First-principles data

DFT-PBEsol predicts that rhombohedral CdZnSi2O6 [No. 146] (-1.5% uniaxial strain along [1-100]) has a volume of 10 Å³ per atom. DFT (LDA) gives PdNi [P-6m2] (-1.5% biaxial strain in the (10-10) plane) a density of states within about 0.2 eV of the Fermi level of 1.993 states/eV per atom, a mean Fermi velocity of 1.930 10⁵ m/s, a spin polarisation near the Fermi level of -80.68 % and a largest spin moment on one atom of 0.814 μB. DFT-PBEsol gives monoclinic Hf2VNiSi4 [No. 6] a density of states within about 0.2 eV of the Fermi level of 0.487 states/eV per atom. DFT-PBEsol predicts that GeTiO3 [Pm-3m] has a Poisson's ratio (Hill average) of 0.306, a longitudinal speed of sound in a polycrystal of 8.002 km/s, a transverse speed of sound in a polycrystal of 4.232 km/s and an elastic Debye temperature of 626.9 K. DFT (LDA) gives hexagonal PbC [No. 187] a density of states within about 0.2 eV of the Fermi level of 0.544 states/eV per atom, a mean Fermi velocity of 7.633 10⁵ m/s and an energy relative to the R-3m structure of 993.7 meV/atom. DFT-PBE gives WO3 [Cmcm] (-2% uniaxial strain along [100]) a volume of 14 Å³ per atom. In experiments on unstrained WO3 (P21/c), the volume is 13.22 Å³/atom (diffraction). DFT (r2SCAN) gives hexagonal LiInC12 [No. 191] a formation energy of 0.0 eV per atom. hybrid DFT (HSE06) gives rhombohedral LaAlH6 [No. 166] (+1% biaxial strain in the (0001) plane) a calculated band gap of 3.4 eV. DFT-PBE predicts that orthorhombic Au4In3Sn [No. 25] (-3% biaxial strain in the (010) plane) has a volume of 22 Å³ per atom. DFT (r2SCAN) gives monoclinic Sr2HfRuO6 [No. 12] (+3% biaxial strain in the (001) plane) a lattice constant a of 10.09 Å, a lattice constant b of 5.823 Å, a lattice constant c of 5.637 Å, a density of 6.899 g/cm³, a mean distance to the nearest neighbour of 2.127 Å and a shortest distance from Sr to its first shell of neighbours of 2.581 Å. PET-OMat-S (machine-learned potential) predicts that hexagonal germanium telluride [No. 186] (remark: doubtful: it includes the strain energy of another functional's geometry) has a formation energy of 0.0 eV per atom. As measured, GeTe (R3m) has a formation enthalpy of -33.5 kJ/mol, or -0.174 eV/atom. hybrid DFT (HSE06) gives HfSiC2 [R3m] a calculated smallest direct gap of 2.072 eV. MACE-MPA-0 (machine-learned potential) predicts that rhombohedral Co2PtCu4 [No. 160] (-1.2% biaxial strain in the (0001) plane) has an energy relative to the unstrained cell of 4.017 meV/atom and a mean in-plane stress, positive in tension of -4.427 GPa. DFT-PBE predicts that trigonal GaTaCGe [No. 156] has a lattice constant a of 3.348 Å, a lattice constant c of 14.42 Å, a density of 7.954 g/cm³, a mean distance to the nearest neighbour of 2.219 Å and a longest distance from Ga to its first shell of neighbours of 2.644 Å. PET-OMAD-S (machine-learned potential) predicts that tetragonal GaAl6BAs8 [No. 111] has a formation energy of -0.3 eV per atom. hybrid DFT (HSE06) predicts that Ni3TeO6 [R3] (spins ferromagnetic) has a net magnetic moment of 0.6 μB per atom.